Computed values

formula, space group, system, functional, formation energy [eV per atom], observed
HfTiN2, "P4/nmm, no. 129", 2 + 2 superlattice, PBEsol, -1.87, -
auricupride (AuCu3), -, -, PBE, -0.04, formation enthalpy -28.45 kJ/mol (quoted from Orr)